First-principles data

[r2SCANh] rock-salt SrSe: cell volume per atom = 30.8 Å^3/atom; vs measured: volume 30.23 Å³/atom (diffraction)
[r²SCAN] orthorhombic Ga2CaO4 in Pna21, #33, on the r2SCAN+rVV10 structure (remark: of the electrons alone, at long wavelengths): optical refractive index = 1.82, birefringence magnitude = 0.0444; vs measured: Ga2CaO4 (phase not stated): refractive index 1.778 (at 589 nm, greatest principal value)
[LDA] spinel V2CuS4: Cu spin magnetic moment m_s = 0.00 μ_B, V spin magnetic moment m_s = 0.31 μ_B
[PBE] antimonselite (Sb2Se3): a-axis lattice constant = 12.853 angstrom, c-axis lattice parameter = 11.551 angstrom; vs measured: a = 11.68 Å (300 K, on the paper's own axes)
[RPBE] tetragonal SnCoCu2S4 in I-42m, #121: Co spin magnetic moment m_s = 2.07 μ_B
[r²SCAN] orthorhombic VAgK2S4 in Fddd, #70: E_f = -1.12 eV per atom
[r2SCAN+rVV10] monoclinic MnB4 in P21/c, #14: cohesive energy = 5.98 eV per atom
[G₀W₀@PBE] monoclinic TiS3 in P21/m, #11, on the r2SCAN+rVV10 structure: computed smallest direct band-gap energy E_g,dir = 1.05 eV; vs measured: band gap 0.9 eV (77 K, photocurrent spectroscopy)
[rVV10] ZrSi2 in Cmcm: cell volume per atom = 17.1 Å^3/atom; vs measured: volume 16.79 Å³/atom (diffraction)
[B3LYP, Reuss's bound, as under hydrostatic pressure] hexagonal WB4 in P63/mmc, #194: incompressibility = 284 GPa; vs measured: WB4 (hexagonal hP10, P63/mmc): bulk modulus 262.5 GPa (single crystal, 295 K, single-crystal X-ray diffraction under pressure to 54 GPa)
[rVV10] monoclinic TaInO4: shear modulus of a randomly oriented polycrystal = 67.7 GPa, isotropic Young's modulus = 179 GPa, Poisson coefficient ν in the isotropic approximation = 0.323, single-crystal elastic constant C11 = 238 GPa, single-crystal elastic constant C12 = 141 GPa, single-crystal elastic constant C13 = 138 GPa
[vdW-DF-cx] orthorhombic NiYSi3 in Cmmm, #65: a-axis lattice constant = 3.916 angstrom, b = 20.927 angstrom, c-axis lattice parameter = 3.927 angstrom; vs measured: a = 3.93, b = 21.021, c = 3.96 Å (single crystal, single-crystal X-ray diffraction, on the paper's own axes)
[vdW-DF-cx] dreyerite (VBiO4): computed energy band gap = 2.57 eV
[BEEF-vdW] ilmenite-type MgSiO3: E_f = -2.69 eV per atom; vs measured: formation enthalpy -1486.6 kJ/mol (ilmenite, 298.15 K)
[vdW-DF2] rock-salt BaS in Fm-3m: shear modulus of a randomly oriented polycrystal = 24.2 GPa, isotropic Young's modulus = 60.6 GPa, Poisson coefficient ν in the isotropic approximation = 0.250, single-crystal elastic constant C11 = 88.6 GPa, single-crystal elastic constant C12 = 16.2 GPa, single-crystal elastic constant C13 = 16.2 GPa
[PBE0] orthorhombic CdSb in Pbca, #61, on the r2SCAN+rVV10 structure: computed energy band gap = 1.04 eV; vs measured: band gap 0.5 eV